First-principles data

1. PbSi4C5 (P3m1): PBEsol calculated band gap 0.00 eV
2. InGa₅P₃As₃ (No. 6), -4.5% uniaxial deformation along [100]: HSE06@PBE calculated band gap 1.33 eV
3. orthorhombic BaI2 (Pnma): GW (G0W0 from PBEsol) calculated band gap 5.08 eV
4. rock-salt NaBr (Fm-3m), +3% uniaxial strain along [001], other dimensions held: GW (G0W0 from PBE) calculated band gap 6.33 eV; vs experiment: unstrained NaBr (Fm-3m): band gap = 7.1 eV
5. GeSi₄C₅ (No. 82): PBEsol calculated band gap 1.35 eV
6. MnSb₂Se₄ (No. 12), alternating spin-up and spin-down (001) planes: HSE03 calculated band gap 0.90 eV; vs experiment: MnSb2Se4 (C2/m): band gap = 0.31 eV (powder, infrared diffuse reflectance)
7. K2Li3GaO4 (P21/c): HSE06@PBE calculated band gap 5.10 eV
8. W₄S₃Se₅ (No. 156), under biaxial strain of -1.5% in the (0001) plane: PBE+D3(BJ) calculated band gap 0.72 eV
9. Co₂NiSi₆ (No. 164): optB88-vdW calculated band gap 0.00 eV
10. Ag₆SiSb (No. 25): LDA calculated band gap 0.00 eV
11. PtNbS2Se2 (P3m1): PBE calculated band gap 0.00 eV
12. YZr₂Ni₃Al₃ (No. 38): PBEsol calculated band gap 0.00 eV